DFT results

With PET-OMat-S (machine-learned potential), we obtain for hexagonal CsCoCl<sub>3</sub> (space group P6<sub>3</sub>/mmc) a volume of 28 Å³ per atom. In the lab, it shows a volume of 27.09 Å³/atom (diffraction). With DFT-PBE, we obtain for CdPbO2 (space group P4mm) (remark: doubtful) an electron effective mass of 0.72 electron masses. Calculations on Ti<sub>2</sub>CSn MAX phase (space group P6<sub>3</sub>/mmc) (biaxially strained by +1.6% in the (0001) plane, cell otherwise fixed) with PET-MAD-S 1.6 (machine-learned potential) (remark: without LO-TO splitting) yield a highest zone-center phonon of 548 cm⁻¹. Calculations on trigonal CdZn<sub>2</sub>Te<sub>3</sub> (space group P3m1) (ε_[1-100] = +2%, uniaxial) with DFT-r2SCAN yield a computed smallest direct gap of 1.266 eV. With PET-OMAD-S (machine-learned potential), we obtain for orthorhombic Ag<sub>6</sub>AlSb (space group Pmm2) (ε_[010] = +1%, uniaxial) an energy relative to the unstrained cell of 0.291 meV/atom and a uniaxial stress, positive in tension of 0.500 GPa. With DFT-PBEsol, we obtain for hexagonal KHgAs (space group P6<sub>3</sub>mc) a density of 5.321 g/cm³, a mean distance to the nearest neighbour of 2.856 Å, a lattice constant a of 4.535 Å, a lattice constant c of 11.03 Å and a mean distance from the Hg site to its 3 nearest neighbours of 2.632 Å. With SCAN, we obtain for cubic ordered Mg<sub>0.75</sub>Zn<sub>0.25</sub>O (space group Pm-3m) ((001) biaxial strain, ε = -0.8%) a volume of 9 Å³ per atom. With PET-OMat-S (machine-learned potential), we obtain for a two-dimensional (2D) nanosheet of NbMoSe<sub>4</sub> a formation energy of -0.8 eV per atom. Calculations on rhombohedral ScCu<sub>3</sub>Se<sub>3</sub> (space group R-3) ((0001) biaxial strain, ε = -1.5%) with PBE0 yield a computed smallest direct gap of 2.342 eV. With AM05, we obtain for L12 Cu<sub>3</sub>Au a formation energy of 0.0 eV per atom. In experiments on Cu3Au (Pm-3m), the formation enthalpy is -29 kJ/mol (320 K). Calculations on tetragonal Ag<sub>2</sub>CoAl (space group P4/mmm) (at a pressure of 4 GPa) with WC (remark: doubtful) yield a density of states within about 0.2 eV of the Fermi level of 0.559 states/eV per atom. With DFT-PBE, we obtain for a two-dimensional (2D) nanosheet of HfTiS<sub>2</sub>Se<sub>2</sub> (uniaxial strain of +1.6% parallel to the shortest primitive vector) an ionization energy of 5.5 eV. Calculations on tetragonal Hf<sub>2</sub>GeSiS<sub>2</sub> (space group P-4m2) with PET-OMat-S (machine-learned potential) yield a volume of 17 Å³ per atom. Calculations on rhombohedral AgCu<sub>2</sub>Al (space group R3m) with MACE-MPA-0 (machine-learned potential) yield a volume of 14 Å³ per atom. With DFT-PBE, we obtain for monoclinic ZnCdSSe (space group Pm) (ε_[010] = -1%, uniaxial) an electron effective mass of 0.10 electron masses. Calculations on cubic Tl<sub>3</sub>TaSe<sub>4</sub> (space group I-43m) with GW (G₀W₀@PBE) yield a computed smallest direct gap of 2.750 eV. Calculations on Co (space group Fm-3m) with DFT (LDA) yield a bulk modulus of 260 GPa. When it is measured, the bulk modulus is 187 GPa (fcc). Calculations on tetragonal ordered Hf<sub>0.6</sub>Zr<sub>0.4</sub>O<sub>2</sub> (space group I4/mmm) with MACE-MPA-0 (machine-learned potential) yield a shear modulus (Hill average) of 96.27 GPa, a Young's modulus (Hill average) of 254.8 GPa, an elastic constant C11 of 365.1 GPa, an elastic constant C12 of 270.0 GPa, an elastic constant C13 of 85.65 GPa and an elastic constant C33 of 550.5 GPa. Calculations on orthorhombic Pd<sub>5</sub>NiGe<sub>3</sub> (space group Amm2) ((001) biaxial strain, ε = -2.4%) with DFT-r2SCAN yield a density of states within about 0.2 eV of the Fermi level of 0.222 states/eV per atom, an energy relative to the unstrained cell of 9.726 meV/atom and a mean in-plane stress, positive in tension of -4.436 GPa. With PW91, we obtain for cubic Ba<sub>2</sub>ZrSnO<sub>6</sub> (space group Fm-3m) a lowest optical phonon at the zone centre (negative if imaginary) of 103.3 cm⁻¹. With PET-OMat-S (machine-learned potential), we obtain for tetragonal AgSn<sub>2</sub> (space group I4/mmm) a formation energy of 0.0 eV per atom. Calculations on NbTi2MoN4 (space group P4/mmm) with MACE-MPA-0 (machine-learned potential) yield a lowest optical phonon at the zone centre (negative if imaginary) of -72.36 cm⁻¹. With MACE-MPA-0 (machine-learned potential), we obtain for orthorhombic HfNb<sub>3</sub>S<sub>4</sub>O<sub>4</sub> (space group Cmmm) a volume of 16 Å³ per atom. With rev-vdW-DF2, we obtain for SnCdSTe (space group R3m) a density of 6.199 g/cm³, a mean distance to the nearest neighbour of 2.892 Å, a lattice constant a of 4.216 Å, a lattice constant c of 20.40 Å and a mean distance from the Cd site to its 6 nearest neighbours of 2.918 Å.